Calculated properties

Within PBE, wurtzite AlSb (P6<sub>3</sub>mc) (+1% (10-10) biaxial strain) is found to have a V/N of 31 A^3/atom. In experiments on unstrained AlSb (F-43m), the volume is 28.86 Å³/atom (diffraction).
Within PBEsol, the Sr-Eu compound SrEu (Cmmm) is found to have a V/N of 45 A^3/atom.
Within PET-MAD-S 1.6 (machine-learned potential), the Ag-Cu-Pd-Sn compound AgCuPdSn (F-43m) is found to have a V/N of 16 A^3/atom.
Within PBEsol, CaB<sub>6</sub> (calcium boride) (Pm-3m) is found to have a V/N of 10 A^3/atom. As measured, it has a volume of 10.21 Å³/atom (diffraction).